Simulation summary

Formula, Symmetry, System, Theory, Result, measured
PbCdSn2Se4, "P2/m, #10", +1.6% equibiaxial strain in (001), r2SCAN, unit-cell edge length a 7.421 Å; lattice constant b 4.302 Å; c-axis length 7.246 Å; ρ_calc 6.669 g/cm^3; average distance from each atom to its closest neighbor 2.974 Å; shortest Cd nearest-neighbour distance 2.938 Å, -
LiHgBiF6, "P3, #143", -, r2SCAN, unit-cell edge length a 5.789 Å; c-axis length 3.792 Å; ρ_calc 8.006 g/cm^3; average distance from each atom to its closest neighbor 2.173 Å, -
ordered Ta0.6Nb0.4, "I4/mmm, #139", -, r2SCAN, unit-cell edge length a 3.307 Å; c-axis length 16.51 Å; ρ_calc 13.40 g/cm^3; average distance from each atom to its closest neighbor 2.858 Å, -
TiGeO4, "I-4m2, #119", -1% equibiaxial strain in (001), HSE06, unit-cell edge length a 3.655 Å; c-axis length 9.728 Å; ρ_calc 4.714 g/cm^3; average distance from each atom to its closest neighbor 1.887 Å; shortest Ge nearest-neighbour distance 1.875 Å; distance from Ge to its farthest first-shell neighbor 1.896 Å, -
theta-aluminium oxide, -, at 1.5 gigapascals, r2SCAN, unit-cell edge length a 11.76 Å; lattice constant b 2.903 Å; c-axis length 5.608 Å; ρ_calc 3.647 g/cm^3; average distance from each atom to its closest neighbor 1.782 Å; shortest O nearest-neighbour distance 1.751 Å, "Al2O3 (C2/m): a = 11.86, c = 5.63 Å (powder, X-ray diffraction, on the paper's own axes); Al2O3 (θ, C2/m) at ambient pressure: density = 3.56 g/cm³ (293 K)"
InTaO4 (indium orthotantalate), "Cmmm, #65", +3% equibiaxial strain in (001), HSE06, unit-cell edge length a 6.950 Å; lattice constant b 7.208 Å; c-axis length 3.091 Å; ρ_calc 7.716 g/cm^3; average distance from each atom to its closest neighbor 2.024 Å; shortest In nearest-neighbour distance 2.138 Å, -
YBiO4, "P2/c, #13", -, r2SCAN, unit-cell edge length a 5.253 Å; lattice constant b 5.511 Å; c-axis length 5.468 Å; ρ_calc 7.616 g/cm^3; average distance from each atom to its closest neighbor 2.091 Å; lattice angle β of the conventional cell 94.50 deg, -
Hf2N, P42/mnm, -, r2SCAN, unit-cell edge length a 5.327 Å; c-axis length 3.249 Å; ρ_calc 13.37 g/cm^3; average distance from each atom to its closest neighbor 2.226 Å; mean bond length at the Hf site for 3-fold coordination 2.234 Å, -